Ba2Tl2O5 in Ima2, +1.2% biaxial strain in the (001) plane | PET-MAD-S 1.6 (machine-learned potential) (remark: without LO-TO splitting) | maximum zone-center phonon frequency (no LO-TO splitting) 611 cm-1
magnesium sulfate in I-4, -1% uniaxial strain along [001] | r2SCAN (remark: without LO-TO splitting) | maximum zone-center phonon frequency (no LO-TO splitting) 1126 cm-1 [experimental value: unstrained MgSO4 (Pnma): highest zone-centre phonon 1256 cm⁻¹ (powder, Raman spectroscopy)]